DFT results

## Co6Ge5SiZr in P-6m2, +1.5% strain along the [1-100] axis, no transverse cell relaxation
PET-OMat-S (machine-learned potential) results
ΔE vs. the undeformed cell: 2.506 meV per atom
axial stress under uniaxial loading (tensile positive): 4.068 GPa

## C54-Si2Ti
PET-OMat-S (machine-learned potential) results
V/N: 14 A^3/atom
measured: volume 14.14 Å³/atom (diffraction)

## cubic perovskite O3SrTi, uniaxial [110] strain of +2%
PET-MAD-S 1.6 (machine-learned potential) results
remark: without LO-TO splitting
ω_max(Γ): 521 1/cm
measured: unstrained O3SrTi (cubic perovskite, Pm-3m): highest zone-centre phonon 546.1 cm⁻¹ (single crystal, 300 K, FTIR reflectivity)

## GeSnTa6 in Pm-3, +1% isotropic strain within the (001) plane
PBEsol results
mass per unit volume: 14.96 g/cc
mean nearest-neighbour distance: 2.657 Å
minimum first-shell distance around Ge: 2.888 Å
maximum distance from Ge to its first-shell neighbors: 2.920 Å
ε_zz (z normal to the (001) plane): -0.855 %

## Al9Ir2MnY2 in Cmcm
PBE results
V/N: 17 A^3/atom

## CdF3H3Ti in Pmmm, uniaxial [010] strain of +1.2%
revPBE results
total magnetic moment per atom: 0.0 μB per atom

## elpasolite Cs2NaYF6 in Fm-3m
PBEsol results
wavenumber of the lowest-lying optical phonon at the Brillouin zone centre (negative if imaginary): 65.24 1/cm
mean high-frequency relative permittivity: 2.339
polarization-averaged long-wavelength refractive index: 1.529
n_e − n_o: 0.000

## CdO2Sn in P4mm
LDA (VWN) results
calculated VBM–CBM gap: 0.6 eV

## N2SnZn in R3m
SevenNet-0 (machine-learned potential) results
E_form: 0.1 eV atom⁻¹

## AlIn in R-3m
r2SCAN results
remark: doubtful
average electron speed at the Fermi level: 14.51 10⁵ m/s

## SSeZn2 in P-4m2
GW (G0W0 from PBE) results
calculated VBM–CBM gap: 2.7 eV

## CoNiO4Zn in Imma
PBE results
mass per unit volume: 5.912 g/cc
mean nearest-neighbour distance: 1.924 Å
a: 5.732 Å
cell length b: 5.767 Å
lattice parameter c: 8.396 Å
average distance from the Co site to its 6 nearest neighbors: 1.916 Å